First-principles data

SCAN predicts that monoclinic Pb₂HgSnTeSe₃ in Pm (at 3 GPa) has a D(E) averaged from about 0.2 eV below to about 0.2 eV above E_F of 0.168 states/eV per atom. HSE06+D3 predicts that trigonal sulphur in P3₂21 ((112̄0) in-plane biaxial strain of +4.5%) has a computed direct gap E_g,dir of 3.069 eV, a hole effective mass (harmonic mean over directions) of 1.450 m_0, an energy relative to the unstrained structure of 22.33 meV per atom and an average in-plane normal stress (+ tensile, − compressive) of 2.907 GPa. PET-OMat-S (machine-learned potential) predicts that orthorhombic Sc₃CoAg₂ in Cmmm ((001) in-plane biaxial strain of +2.4%) has a volume per atom of 18.9 Å³ per atom. DFT-HSE06 gives cubic CrCd₃ in Pm3̄m (remark: not the ground state) a magnetization M of 1.10 μ_B/atom. DFT-r2SCAN gives rhombohedral CeIr₃ in R3̄m (uniaxial ε_[112̄0] = +1.6%, ε_⊥ = 0) a mean nearest-neighbor separation of 2.756 Å, a shortest Ir–X distance (X in the first shell) of 2.652 Å and a longest Ir–X distance (X = first-shell neighbor) of 3.472 Å. DFT-r2SCAN gives orthorhombic La₃Pd₂Ge₂ in Immm a D(E) averaged from about 0.2 eV below to about 0.2 eV above E_F of 0.749 states/eV per atom. DFT-r2SCAN gives tetragonal Sc₄In₃N₇ in I4/mmm ((001) in-plane biaxial strain of +0.5%) a volume per atom of 12.1 Å³ per atom. DFT-HSE06 predicts that M-niobia (-1% uniaxial deformation along [110]) has an average lateral strain of 0.202 %. DFT-PBEsol predicts that monoclinic scandium niobate in C2/c has a volume per atom of 10.8 Å³ per atom. DFT-r2SCAN gives monoclinic CaMg₅InGa in C2/c a D(E) averaged from about 0.4 eV below to about 0.4 eV above E_F of 0.322 states/eV per atom. DFT-PBEsol gives tetragonal HgZn₃Te₄ in I4̄2m (remark: doubtful) an ε_s of 14.6. DFT-PBEsol predicts that orthorhombic Cu₂SnS₂Se in Cmc2₁ (remark: without LO-TO splitting) has a highest phonon wavenumber at q = 0 (without LO–TO splitting) of 343 cm-1. DFT (LDA) predicts that cubic beryllia in Fm3̄m has a shear modulus (VRH average) of 182.8 GPa, a Young's modulus E in the Hill approximation of 447.6 GPa, an elastic modulus C11 of 369.9 GPa, an elastic modulus C12 of 221.1 GPa and an elastic modulus C44 of 328.4 GPa. In experiments on BeO (P63mc), the shear modulus is 162 GPa and the Young's modulus is 352 GPa. MACE-MPA-0 (machine-learned potential) gives orthorhombic PuGe in Pnma (remark: doubtful: it relaxed to a cell whose proportions differ from the given one's by over 8%) an enthalpy of formation of -0.55 eV/atom. DFT-PBEsol predicts that triclinic strontium dicarbide in P1̄ has a volume per atom of 18.6 Å³ per atom. In the lab, SrC2 (I4/mmm) shows a volume of 19.09 Å³/atom (diffraction). DFT-PBEsol predicts that orthorhombic aluminum tungstate has a volume per atom of 15.6 Å³ per atom. DFT-r2SCAN gives SnGe3Se3Te in Amm2 (+2% biaxial strain in the (100) plane) a computed direct gap E_g,dir of 0.717 eV. HSEsol gives trigonal RhCu₃Al₆ in P3m1 a computed E_g of 0.00 eV. DFT-PBEsol predicts that cubic Fe₇InCN in F4̄3m has a D(E) averaged from about 0.4 eV below to about 0.4 eV above E_F of 1.124 states/eV per atom, an electron spin polarization in an energy window around E_F of -27.28 % and a highest spin moment of any atom of 3.089 Bohr magnetons. r²SCAN+D3(BJ) predicts that hexagonal SbSeCl in P6₃mc has an elastic modulus C33 of 27.82 GPa, an elastic modulus C44 of 10.04 GPa and a Poisson's ratio (Voigt–Reuss–Hill average) of 0.270. DFT-PBEsol predicts that Mn13Fe3 in Amm2 (remark: doubtful) has a lattice constant a of 7.006 Å, a lattice constant b of 6.873 Å, a cell parameter along the c axis of 7.007 Å, a density ρ of 8.680 g/cc and a mean nearest-neighbor separation of 2.436 Å. DFT-PBEsol gives orthorhombic TaSi₅Ge₆ in C222 an enthalpy of formation of 0.30 eV/atom. DFT-r2SCAN gives orthorhombic Ba₂Mg₆Si₂Ge in Imm2 a density ρ of 3.190 g/cc, a mean nearest-neighbor separation of 2.873 Å, a lattice constant a of 9.219 Å, a lattice constant b of 14.66 Å and a cell parameter along the c axis of 8.462 Å. BLYP predicts that orthorhombic VRe in Imma has a D(E) averaged from about 0.2 eV below to about 0.2 eV above E_F of 0.573 states/eV per atom and a mean carrier speed at the Fermi energy of 5.748 10⁵ m/s. BEEF-vdW gives CsHTe in P21/m (at 2 GPa) a computed E_g of 1.76 eV. DFT (LDA) gives orthorhombic UCo₂Ni₂In in C222₁ a D(E) averaged from about 0.4 eV below to about 0.4 eV above E_F of 1.215 states/eV per atom. HSEsol predicts that orthorhombic Au₂CdGeS₄ in Pmn2₁ ((100) in-plane biaxial strain of +1.6%) has a computed E_g of 1.96 eV. DFT-PBEsol gives CdZn5O6 in P3m1 (on the lattice of CuZn5O6) a computed E_g of 0.15 eV. PBEsol+DMFT gives orthorhombic Re₃Fe₂Ni₂ in Imm2 (at 15 GPa) a maximum long-time d-shell magnetic moment in the paramagnetic phase of 1.225 Bohr magnetons, a max. instantaneous d moment of 2.103 Bohr magnetons and a QP mass enhancement of 1.927. DFT-HSE06 gives tetragonal Co₁₅AgSn₄ in P4/mmm a D(E) averaged from about 0.4 eV below to about 0.4 eV above E_F of 0.244 states/eV per atom, an electron spin polarization in an energy window around E_F of -1.95 % and a highest spin moment of any atom of 2.052 Bohr magnetons. r²SCAN+D3(BJ) predicts that monoclinic C₂H₄N₂S₂ in P2₁/c has a volume per atom of 12.1 Å³ per atom. DFT (LDA) gives rhombohedral Y₂RuCo₃ in R3̄m a magnetization M of 0.00 μ_B/atom.